Calculated properties

With G₀W₀@HSE06, we obtain for BaS (barium sulfide) (Pm-3m) a least direct gap by G0W0 from HSE06 of 3.28 eV and an excess of the least direct gap over the band gap by G0W0 from HSE06 of 0.09 eV. Measurements on BaS (phase not stated) find a smallest direct gap of 3.94 eV (2 K, at X).

With G₀W₀@HSE06, we obtain for KTlH2S2 (I4/m) a least direct gap by G0W0 from HSE06 of 3.79 eV and an excess of the least direct gap over the band gap by G0W0 from HSE06 of 0.00 eV.

Calculations on Ba5(Se3)(HF2)2F6 (P1) (start: HSE06) with G₀W₀@HSE06 yield a least direct gap by G0W0 from HSE06 of 3.59 eV and an excess of the least direct gap over the band gap by G0W0 from HSE06 of 0.10 eV.

With G₀W₀@HSE06, we obtain for Ag2Sn2Te3 (R-3m) (start: HSE06) a least direct gap by G0W0 from HSE06 of 0.88 eV and an excess of the least direct gap over the band gap by G0W0 from HSE06 of 0.10 eV.

Calculations on cubic CsHgCl3 (Pm-3m) (start: HSE06) with G₀W₀@HSE06 yield a least direct gap by G0W0 from HSE06 of 3.01 eV and an excess of the least direct gap over the band gap by G0W0 from HSE06 of 1.61 eV.

With G₀W₀@HSE06, we obtain for Ag2PdBr6 (C2/m) (start: HSE06) a least direct gap by G0W0 from HSE06 of 1.01 eV and an excess of the least direct gap over the band gap by G0W0 from HSE06 of 0.20 eV.

Calculations on RbTlTeBr6 (F-43m) (start: HSE06) with G₀W₀@HSE06 yield a least direct gap by G0W0 from HSE06 of 3.61 eV and an excess of the least direct gap over the band gap by G0W0 from HSE06 of 0.37 eV.

With G₀W₀@HSE06, we obtain for AuInTe2 (Ibam) (start: HSE06) a least direct gap by G0W0 from HSE06 of 1.64 eV and an excess of the least direct gap over the band gap by G0W0 from HSE06 of 0.00 eV.

With G₀W₀@HSE06, we obtain for K2Mg3SiP4 (C222) a least direct gap by G0W0 from HSE06 of 3.07 eV and an excess of the least direct gap over the band gap by G0W0 from HSE06 of 0.46 eV.

With G₀W₀@HSE06, we obtain for Rb2OsO2Br4 (I4/mmm) a least direct gap by G0W0 from HSE06 of 4.27 eV and an excess of the least direct gap over the band gap by G0W0 from HSE06 of 0.00 eV.

Calculations on cubic magnesium stannide (start: HSE06) with G₀W₀@HSE06 yield a least direct gap by G0W0 from HSE06 of 2.11 eV and an excess of the least direct gap over the band gap by G0W0 from HSE06 of 1.62 eV. Measurements on it find a smallest direct gap of 1.2 eV.

With G₀W₀@HSE06, we obtain for RbCaAs (P4/nmm) (start: HSE06) a least direct gap by G0W0 from HSE06 of 2.89 eV and an excess of the least direct gap over the band gap by G0W0 from HSE06 of 0.17 eV.

Calculations on K3NBr6 (C2/m) (start: HSE06) with G₀W₀@HSE06 yield a least direct gap by G0W0 from HSE06 of 4.60 eV and an excess of the least direct gap over the band gap by G0W0 from HSE06 of 0.00 eV.

Calculations on KSi (potassium silicide) (I-43m) (start: HSE06) with G₀W₀@HSE06 yield a least direct gap by G0W0 from HSE06 of 2.61 eV and an excess of the least direct gap over the band gap by G0W0 from HSE06 of 0.00 eV.

Calculations on CsBaPoF (P4/nmm) (start: HSE06) with G₀W₀@HSE06 yield a least direct gap by G0W0 from HSE06 of 2.58 eV and an excess of the least direct gap over the band gap by G0W0 from HSE06 of 0.00 eV.

With G₀W₀@HSE06, we obtain for KRuO4F (R3) a least direct gap by G0W0 from HSE06 of 4.94 eV and an excess of the least direct gap over the band gap by G0W0 from HSE06 of 0.07 eV.

Calculations on perovskite sodium antimonate with G₀W₀@HSE06 yield a least direct gap by G0W0 from HSE06 of 4.25 eV and an excess of the least direct gap over the band gap by G0W0 from HSE06 of 0.00 eV. Experiment gives NaSbO3 (ilmenite, R-3) a band gap of 3.6 eV.

Calculations on beta-strontium cyanamide (start: HSE06) with G₀W₀@HSE06 yield a least direct gap by G0W0 from HSE06 of 6.86 eV and an excess of the least direct gap over the band gap by G0W0 from HSE06 of 0.98 eV.

Calculations on NaBaSeF (P4/nmm) (start: HSE06) with G₀W₀@HSE06 yield a least direct gap by G0W0 from HSE06 of 5.03 eV and an excess of the least direct gap over the band gap by G0W0 from HSE06 of 0.00 eV.

With G₀W₀@HSE06, we obtain for cotunnite-type calcium hydride (Pnma) a least direct gap by G0W0 from HSE06 of 6.32 eV and an excess of the least direct gap over the band gap by G0W0 from HSE06 of 0.93 eV.

With G₀W₀@HSE06, we obtain for CsAuSe (Cmcm) a least direct gap by G0W0 from HSE06 of 3.82 eV and an excess of the least direct gap over the band gap by G0W0 from HSE06 of 0.30 eV.

Calculations on cubic cesium tin chloride (Pm-3m) with G₀W₀@HSE06 yield a least direct gap by G0W0 from HSE06 of 2.04 eV and an excess of the least direct gap over the band gap by G0W0 from HSE06 of 0.00 eV. In the lab, it shows a band gap of 2.83 eV (cubic perovskite, powder, 300 K, UV-visible diffuse reflectance).

With G₀W₀@HSE06, we obtain for BaPt(CN)4 (P4/mmm) a least direct gap by G0W0 from HSE06 of 5.24 eV and an excess of the least direct gap over the band gap by G0W0 from HSE06 of 0.01 eV.

Calculations on LaMoO4Cl (lanthanum chloromolybdate) (Pc) (start: HSE06) with G₀W₀@HSE06 yield a least direct gap by G0W0 from HSE06 of 5.67 eV and an excess of the least direct gap over the band gap by G0W0 from HSE06 of 0.00 eV.